Simulation summary

Within MACE-MPA-0 (machine-learned potential), Be4FeGe (F-43m) is found to have a shear modulus (VRH average) of 99.22 GPa, an E$_{VRH}$ of 254.9 GPa, an elastic modulus C$_{11}$ of 353.1 GPa, an elastic modulus C$_{12}$ of 119.4 GPa, an elastic modulus C$_{44}$ of 88.94 GPa and an isotropic Poisson ratio (VRH) of 0.285.
As1 S5 W1 (C2/c) (on the lattice of WPS5) was studied in DFT (PBEsol), where its D(E) averaged from about 0.4 eV below to about 0.4 eV above E$_F$ equals 0.400 states/eV per atom.
Within PET-OMat-S (machine-learned potential), Cd4 Hg1 Mg1 Se4 Te2 (Pmm2) (at 1.5 GPa) is found to have a volume of 30.6 Å3/atom.
the scandium copper tantalum oxide ScCu$_2$TaO$_6$ (R3) was studied in DFT (r2SCAN) (remark: doubtful), where its enthalpy of formation equals -2.24 eV atom⁻¹.
CuSbS2 (R3m) was studied in DFT (LDA), where its calculated minimum direct band gap equals 1.167 eV. Experiment gives CuSbS2 (Pnma) a smallest direct gap of 1.45 eV (powder, diffuse reflectance).
Ti2Ag2ZnF14 (C2/m) was studied in DFT (PBEsol) (remark: doubtful: the gap is so narrow that the bands may be crossed or inverted), where its calculated band gap equals 0.14 eV.
Within AM05, Hg5 S4 Se1 Te1 Zn1 (Pm) (at 2 GPa) is found to have a calculated band gap of 0.00 eV.
Within r2SCAN+D3(BJ), C$_7$H$_4$F$_2$Se (P2$_1$/m) is found to have a lowest q = 0 optical phonon frequency ν$_{opt}$ (minus sign if imaginary) of 24.21 cm^-1.